Simulation summary

hexagonal strontium titanium trioxide (P6_3/mmc) | r2SCAN+D3(BJ) | average volume per atom 12.2 A^3/atom [experiment: SrTiO3 (Pm-3m): volume 11.91 Å³/atom (diffraction)]
monoclinic LaLuO8Ta2 (C2) | MACE-MPA-0+D3(BJ) (machine-learned potential) | lowest optical phonon frequency at Γ (imaginary shown as negative) 94.24 cm-1